DFT results

Task: estimate the DFT (PBEsol) result for Be5Fe (F-43m) (+3% uniaxial strain along [001]).
Answer: energy relative to the unstrained cell 5.643 meV/atom and uniaxial stress, positive in tension 7.518 GPa

Q: What does DFT (PBEsol) give for FePt2Pd6 (C2/m) (+1.5% shear strain between [001] and [010])?
A: The mean distance to the nearest neighbour is 2.678 Å, the shortest distance from Fe to its first shell of neighbours is 2.671 Å and the longest distance from Fe to its first shell of neighbours is 2.741 Å.

Q: What does rev-vdW-DF2 give for CuAl5 (P-3m1)?
A: The density of states within about 0.2 eV of the Fermi level is 0.413 states/eV per atom.

Task: estimate the MVS result for V2PdAuS4 (P312).
Answer: theoretical band gap 0.0 eV

Task: estimate the DFT (r2SCAN) result for Li3SbS4 (lithium thioantimonate) (I4/mmm).
Answer: lattice constant a 5.221 Å, lattice constant c 10.35 Å, density 3.189 g/cm³, mean distance to the nearest neighbour 2.521 Å, shortest distance from Li to its first shell of neighbours 2.587 Å and longest distance from Li to its first shell of neighbours 2.770 Å

Task: estimate the DFT (r2SCAN) result for Au12Zn3Cu (Im-3m) (-2.4% biaxial strain in the (001) plane) (remark: doubtful: the k-mesh, or the interpolation on it, may be too coarse).
Answer: density of states within about 0.4 eV of the Fermi level 0.295 states/eV per atom

Q: What does DFT (LDA) give for YV2Al4 (I4/mmm) (remark: doubtful: it includes the strain energy of another functional's geometry)?
A: The formation energy is -0.4 eV per atom.

Q: What does r²SCAN+D3(BJ) give for C28H12F4N4O2S2 (P-1) (at 2 GPa) (remark: doubtful: two programs disagree under rVV10)?
A: The mean electron effective mass is 1.41 electron masses.

When unstrained Nb (Im-3m) is measured, the band gap is 0 eV (a metal, no gap).
Task: estimate the hybrid DFT (HSE06) result for body-centered cubic niobium (-0.8% biaxial strain in the (110) plane).
Answer: theoretical band gap 0.0 eV

Task: estimate the PET-OMat-S (machine-learned potential) result for Sn5SSe3Te (R3m).
Answer: lowest optical phonon at the zone centre (negative if imaginary) 23.24 cm⁻¹

Experiment gives ScVO4 (I41/amd) a volume of 11.79 Å³/atom (296 K, diffraction).
Q: What does hybrid DFT (HSE06) give for zircon-type scandium vanadate?
A: The volume is 12 Å³ per atom.

Task: estimate the PET-OMat-S (machine-learned potential) result for Pt7Si (Fm-3m).
Answer: lowest optical phonon at the zone centre (negative if imaginary) -133.9 cm⁻¹

Q: What does DFT (r2SCAN) give for Mg5SnS4Te2 (P3m1)?
A: The hole mass (harmonic mean over directions) is 0.528 m_e.

Task: estimate the WC result for HfTiZr2O2 (P1) (at 3 GPa).
Answer: density of states within about 0.4 eV of the Fermi level 0.385 states/eV per atom

Task: estimate the hybrid DFT (HSE06) result for Sc4AsS4 (C2/m).
Answer: theoretical band gap 0.0 eV

Task: estimate the WC result for Ba2Ag6In (P-3m1).
Answer: density of states within about 0.2 eV of the Fermi level 0.468 states/eV per atom

Q: What does rVV10 give for C18H10Cl2N2O4 (P2_1/c) (remark: doubtful)?
A: The lattice constant b is 3.765 Å.

Q: What does hybrid DFT (HSE06) give for Ta2TiSi3C6 (P3m1)?
A: The volume is 12 Å³ per atom.

Task: estimate the DFT (r2SCAN) result for UFeAl (P-62m) (remark: doubtful).
Answer: net magnetic moment 0.2 μB per atom

Q: What does hybrid DFT (HSE06) give for Fe4Pt6CoNi (P4/mmm) (at 4 GPa)?
A: The density of states within about 0.4 eV of the Fermi level is 0.406 states/eV per atom, the spin polarisation near the Fermi level is -46.38 % and the largest spin moment on one atom is 3.441 μB.

Q: What does r²SCANh give for Pb5SnS3Te3 (P3m1)?
A: The theoretical smallest direct gap is 0.957 eV and the median energy of the optical transitions is 2.823 eV.

Task: estimate the vdW-DF-C09 result for RuCrSb2 (Pmc2_1).
Answer: density of states within about 0.2 eV of the Fermi level 0.516 states/eV per atom, spin polarisation near the Fermi level -23.45 % and largest spin moment on one atom 2.641 μB

Q: What does r²SCAN+D3(BJ) give for C2H7N3Se2 (P-1)?
A: The mean electron effective mass is 1.46 electron masses.

Task: estimate the hybrid DFT (HSE06) result for sinoite (disilicon dinitride oxide).
Answer: theoretical band gap 6.6 eV